Computed values

cubic La$_{2}$O$_{3}$; B3LYP; a 11.462 Å; vs experiment: a = 11.38 Å (bixbyite type)
α′-NaV$_{2}$O$_{5}$; DFT-LDA; a 3.557 Å; b-axis lattice constant 11.120 Å; lattice constant c 4.522 Å; vs experiment: a = 3.611, b = 11.303, c = 4.753 Å (diffraction, on the paper's own axes)
HfMo$_{2}$ (No. 227); r²SCAN+D3; a 7.519 Å; vs experiment: a = 7.56 Å (C15 Cu2Mg type)
Li$_{2}$GeO$_{3}$ (No. 36); B3LYP; a 9.629 Å; b-axis lattice constant 5.491 Å; lattice constant c 4.912 Å; vs experiment: a = 9.634, b = 5.481, c = 4.843 Å (diffraction, on the paper's own axes)
CaV$_{2}$O$_{6}$ (No. 12); GGA-PBEsol; a 10.460 Å; b-axis lattice constant 3.616 Å; lattice constant c 7.165 Å; angle β between lattice vectors a and c 101.85 °; vs experiment: a = 10.049, b = 3.671, c = 7.033 Å (powder XRD, on the paper's own axes)
CeN (Fm-3m); AM05; a 4.990 Å; vs experiment: a = 5.011 Å (NaCl type)
AsI$_{3}$ (No. 148); GGA-PBE (remark: it relaxed far from the starting structure); a 7.331 Å; lattice constant c 22.748 Å; vs experiment: a = 7.187 Å (BiI3 type)
CsCl-type RuGa; r²SCANh; a 2.990 Å; vs experiment: a = 3.01 Å (diffraction)
LuAu$_{2}$ (No. 139); HSEsol; a 3.616 Å; lattice constant c 8.881 Å; vs experiment: a = 3.623, c = 8.875 Å (MoSi2 type)
cubic Laves phase LaAl$_{2}$; RPBE; a 8.213 Å; vs experiment: a = 8.18 Å (C15 (Cu2Mg type), diffraction)
PtCu$_{3}$ (No. 221); revPBE+D3; a 3.643 Å; vs experiment: a = 3.682 Å (ordered Cu3Au type)
trirutile-type MgTa$_{2}$O$_{6}$; PBE0; a 4.722 Å; lattice constant c 9.187 Å; vs experiment: a = 4.719, c = 9.2 Å (trirutile)